Simulation summary

Cs₂AuMnCl₆ (P3̄m1, no. 164) was studied in DFT-PBE, where its mean density of states in a window of roughly ±0.2 eV centred on EF equals 0.538 states/eV per atom, its DOS spin polarization near EF equals 79.50 % and its highest spin moment of any atom equals 4.048 Bohr magnetons.
Within DFT-PBEsol, Co₂ZrSnH₆ (Amm2, no. 38) (-0.8% biaxial strain in the (001) plane) is found to have a d_max from H to its first coordination shell of 1.716 Å and a strain perpendicular to the (001) plane of 0.769 %.
Ti₂ZrMoC₄ (C2/m, no. 12) (-1.5% biaxial strain in the (001) plane, other dimensions held) was studied in DFT-r2SCAN, where its mean NN distance equals 2.161 Å, its min. Ti–1NN distance equals 2.140 Å and its d_max from Ti to its first coordination shell equals 2.235 Å.
InGa₄N₅ (I4̄, no. 82) was studied in DFT-PBE, where its average electron effective mass equals 0.13 mₑ.
CoNi₃Si₈ (C2/m, no. 12) was studied in DFT-PBE, where its min. Ni–1NN distance equals 2.326 Å and its d_max from Ni to its first coordination shell equals 2.366 Å.
Within DFT-PBEsol, a freestanding sheet of GaSc₃SeTe₅ (remark: doubtful) is found to have an E_vac − EF of 4.86 eV.
Experiment gives CuO (phase not stated) an ordered moment of 0.68 μB (for Cu, very low temperature). CuO (P63mc) was studied in PBE+D4 (remark: doubtful), where its highest spin moment of any atom equals 0.144 Bohr magnetons.
Within AM05, ThRu₂Si₂ (I4/mmm, no. 139) is found to have a formation energy per atom of -0.97 eV/atom.
Ni₃Zn₃GaBi (Amm2, no. 38) was studied in DFT-PBE, where its mean density of states in a window of roughly ±0.2 eV centred on EF equals 0.476 states/eV per atom.
In₄Te₂SeS (P3m1, no. 156) was studied in HSE06@PBE, where its computed band-gap energy equals 0.24 eV.
K₂TaNbO₆ (P4/mmm, no. 123) (at 4 GPa) was studied in rev-vdW-DF2, where its atomic volume equals 12.6 Å³ per atom.
Within DFT-r2SCAN, Pb₂SeTe (Pm, no. 6) (+1.5% biaxial strain in the (010) plane) (remark: doubtful) is found to have a strain energy of 2.686 meV per atom.
A freestanding sheet of Mo₂SSe₃ (+1.5% biaxial strain in its plane) was studied in GFN1-xTB (tight binding), where its strain energy equals 4.325 meV per atom and its average in-plane stress σ2D (+ tensile, − compressive) equals 1.394 N/m.
InGaPSb (Cm, no. 8) (-1.6% uniaxial strain along [001]) was studied in DFT-PBEsol, where its atomic volume equals 26.6 Å³ per atom.
A sheet of BiSbTe3 (+1.5% biaxial strain in its plane) was studied in rSCAN, where its average electron effective mass equals 0.10 mₑ.
A freestanding sheet of TiSnF₈ (+2% biaxial strain in its plane) was studied in optB86b-vdW, where its computed band-gap energy equals 3.91 eV.
Within DFT-r2SCAN, WMo₂N₃ (Cmc2₁, no. 36) (+1.5% biaxial strain in the (001) plane, other dimensions held) is found to have a mean NN distance of 2.181 Å, a min. Mo–1NN distance of 2.188 Å and a d_max from Mo to its first coordination shell of 2.224 Å.
Within DFT-PBEsol, HfPtSi (F4̄3m, no. 216) is found to have a formation energy per atom of -1.05 eV/atom.
Cd₂ZnO₃ (P6̄m2, no. 187) was studied in SevenNet-0 (machine-learned potential), where its c44 equals 38.99 GPa, its Poisson's ratio (Voigt–Reuss–Hill average) equals 0.398, its isotropic aggregate VP equals 4.794 km s⁻¹, its isotropic aggregate VS equals 1.973 km s⁻¹ and its Debye temperature (elastic) equals 270.9 K.
rock-salt zirconium nitride (Fm3̄m, no. 225) was studied in DFT (LDA) (remark: without LO-TO splitting), where its highest-frequency Γ mode without LO–TO splitting equals 513 1/cm.
IrRhPt₆ (P6̄m2, no. 187) (-2.4% biaxial strain in the (0001) plane) was studied in DFT-PBEsol, where its computed band-gap energy equals 0.00 eV.
HfGeSi₂O₈ (P1, no. 1) was studied in DFT-r2SCAN, where its computed band-gap energy equals 4.54 eV.
Within BLYP, InAuSe (Cmme) (remark: doubtful: it includes the strain energy of another functional's geometry) is found to have a formation energy per atom of -0.21 eV/atom.
RuAl3 (P42/mnm) was studied in DFT-PBEsol, where its formation energy per atom equals -0.44 eV/atom.
Within revPBE+D3(BJ), GeSiO₄ (P2₁, no. 4) (-1.6% biaxial strain in the (001) plane) is found to have a computed band-gap energy of 4.30 eV.
antiperovskite ErRh₃C was studied in DFT-PBEsol, where its mean density of states in a window of roughly ±0.2 eV centred on EF equals 1.096 states/eV per atom, its DOS spin polarization near EF equals -65.12 % and its highest spin moment of any atom equals 2.701 Bohr magnetons.
Sc₂YN₃ (P3̄m1, no. 164) was studied in PW91, where its mean density of states in a window of roughly ±0.2 eV centred on EF equals 0.023 states/eV per atom.
Within PET-OMat-S (machine-learned potential), TaW₃C₂ (P6₃/mmc, no. 194) (-1.5% biaxial strain in the (10-10) plane) is found to have an atomic volume of 12.8 Å³ per atom.
Experimentally, Sb2Te3 (R-3m) at ambient pressure has a = 4.25 Å (hexagonal cell) and a density of 6.49 g/cm³. Within PBE+D3(BJ), antimony telluride (R3̄m, no. 166) (at 4 GPa) is found to have a lattice parameter a of 4.171 Å, a lattice constant c of 29.03 Å, a density of 7.132 g cm⁻³, a mean NN distance of 2.989 Å, a min. Te–1NN distance of 2.964 Å and a d_max from Te to its first coordination shell of 3.087 Å.
Within Stillinger-Weber (force field), CdZn₆Se₃Te₄ (R3m, no. 160) (+2% biaxial strain in the (0001) plane) is found to have an atomic volume of 27.1 Å³ per atom.
Within DFT-PBEsol, Ge₅C₃ (P4̄3m, no. 215) is found to have a Hill shear modulus of 99.04 GPa, a modulus of elasticity (Hill average) of 238.7 GPa, a c11 of 234.4 GPa, a c12 of 85.07 GPa, a c44 of 119.7 GPa and a Poisson's ratio (Voigt–Reuss–Hill average) of 0.205.
In the lab, ZrRu (Pm-3m) shows a volume of 17.16 Å³/atom (diffraction). Within WC, B2 ZrRu (Pm3̄m, no. 221) is found to have an atomic volume of 17.0 Å³ per atom.